First-principles data

* CsU2Se6 (Immm, orthorhombic): r²SCAN+rVV10 (remark: the magnetic order is undecided) max. atomic moment 1.95 Bohr magnetons, spontaneous magnetization 0.17 T, unsigned degree of spin polarisation at EF 48 %, energy by which FM order is favored over the best competing order 0.0 meV per magnetic atom
* Li2EuAs2 (I4/mmm, tetragonal): r²SCAN max. atomic moment 6.82 Bohr magnetons, spontaneous magnetization 0.83 T, unsigned degree of spin polarisation at EF 78 %, energy by which FM order is favored over the best competing order 7 meV per magnetic atom
* Ti5MnSb2 (I4/mcm, tetragonal): r²SCAN max. atomic moment 2.62 Bohr magnetons, unsigned degree of spin polarisation at EF 23 %
* CoMnPt2O6 (Cmmm): r²SCAN max. atomic moment 4.02 Bohr magnetons, spontaneous magnetization 0.43 T, unsigned degree of spin polarisation at EF 100 %
* Li2Mn3CuP3 (P4/nmm, tetragonal): r²SCAN max. atomic moment 3.79 Bohr magnetons, spontaneous magnetization 0.00 T, unsigned degree of spin polarisation at EF 0.0 %, energy by which FM order is favored over the best competing order -497 meV per magnetic atom
* Cs2OsO4 (P-62m, hexagonal): r²SCAN max. atomic moment 0.62 Bohr magnetons, spontaneous magnetization 0.00 T, energy by which FM order is favored over the best competing order -188 meV per magnetic atom
* europium dibromide (Pnma, orthorhombic): r²SCAN+rVV10 max. atomic moment 6.91 Bohr magnetons, spontaneous magnetization 0.94 T, energy by which FM order is favored over the best competing order 1 meV per magnetic atom
* RbCo2TaS4 (Cm, monoclinic): r²SCAN+rVV10 max. atomic moment 1.73 Bohr magnetons, spontaneous magnetization 0.00 T, energy by which FM order is favored over the best competing order -17 meV per magnetic atom
* cobalt antimonate (P-31m, trigonal): r²SCAN+U max. atomic moment 2.69 Bohr magnetons, spontaneous magnetization 0.00 T, energy by which FM order is favored over the best competing order -5 meV per magnetic atom; vs measured: CoSb2O6 (P42/mnm): ordered moment 3.3 μB (for Co, give or take 0.2, extrapolated to 0 K, by neutron diffraction)
* FeV2Se4 (Pm, monoclinic): r²SCAN max. atomic moment 3.47 Bohr magnetons, spontaneous magnetization 0.01 T, unsigned degree of spin polarisation at EF 50 %
* HgFeF6 (P-1, triclinic): r²SCAN max. atomic moment 3.11 Bohr magnetons, spontaneous magnetization 0.00 T, energy by which FM order is favored over the best competing order -4 meV per magnetic atom
* Cs2MnBr2Cl4 (I4/mmm, tetragonal): r²SCAN+U+rVV10 max. atomic moment 3.27 Bohr magnetons, spontaneous magnetization 0.00 T, energy by which FM order is favored over the best competing order -4 meV per magnetic atom